Computed values

DFT-r2SCAN gives double perovskite Sr2CaMoO6 a mean atomic volume of 13.8 Å3/atom. In experiments on it, the volume is 13.79 Å³/atom (diffraction).

DFT-HSE06 predicts that Na2ZnS2 (Ibam) has a mean atomic volume of 21.3 Å3/atom.

r2SCAN+rVV10 gives KCu2VSe4 (Ama2) a mean atomic volume of 23.9 Å3/atom. Experimentally, it has a volume of 24.37 Å³/atom (293 K, diffraction).

rev-vdW-DF2 gives AuGaSe2 (I-42d) a mean atomic volume of 25.1 Å3/atom.

DFT-r2SCAN gives Sr6N3ClF2 (P-3m1) a mean atomic volume of 20.2 Å3/atom.

r2SCAN+rVV10 predicts that Zr3GeO8 (I-42m) has a mean atomic volume of 10.9 Å3/atom. Experiment gives it a volume of 10.91 Å³/atom (diffraction).

DFT-r2SCAN gives InAlBi2 (I-42d) a mean atomic volume of 35.2 Å3/atom.

DFT-r2SCAN predicts that La4GaTe3 (P2/c) has a mean atomic volume of 34.0 Å3/atom.

DFT-r2SCAN gives Zr2Be2Zn (Cmmm) a mean atomic volume of 15.5 Å3/atom.

DFT-r2SCAN predicts that W3Co3N (Fd-3m) has a mean atomic volume of 11.9 Å3/atom.

DFT-r2SCAN gives Pt3Se2 (R32) a mean atomic volume of 18.8 Å3/atom.

r2SCAN+rVV10 gives ZrSnSe4 (Imm2) a mean atomic volume of 26.5 Å3/atom.

DFT-r2SCAN predicts that Al6IrO12 (R-3) has a mean atomic volume of 9.0 Å3/atom.

DFT-r2SCAN gives Co5Al4Ge (P4/mmm) a mean atomic volume of 11.5 Å3/atom.

DFT-r2SCAN predicts that CrRuP (Pnma) has a mean atomic volume of 13.3 Å3/atom.

r2SCAN+rVV10 gives wurtzite AlN (P6_3mc) a mean atomic volume of 10.4 Å3/atom. As measured, it has a volume of 10.43 Å³/atom (diffraction).